Computed values

Zn2GeTe4 in I-42m, -0.75% uniaxial strain along [100] by DFT-r2SCAN → computed band gap 0.80 eV
ZnCdTe2 in I-42d, No. 122 by TM → energy relative to the R3m structure -17.92 meV/atom
In3Na2Br4Cl in C2/m, No. 12 by DFT-r2SCAN (remark: doubtful) → mean electron effective mass 0.45 m_e
CsYIn2I6 in R3 by DFT-PBEsol → elastic constant C33 12.48 GPa, elastic constant C44 4.54 GPa, highest zone-centre vibration of the computed cell 154.8 cm⁻¹, Poisson's ratio (Hill average) 0.428
rubidium hexachlorotellurate in I4/m, No. 87 by DFT-r2SCAN → highest zone-centre vibration of the computed cell 289.2 cm⁻¹
In2CdTe2Se2 in C2, No. 5 by DFT-PBEsol → computed smallest direct gap 0.655 eV
In2NaKBr4 in P2/m, No. 10 by DFT-PBEsol → formation energy -1.20 eV/atom
Sc2Co in I4/mcm by r2SCAN+SOC → volume 18.5 Å³/atom; vs expt.: volume = 19.04 Å³/atom (diffraction)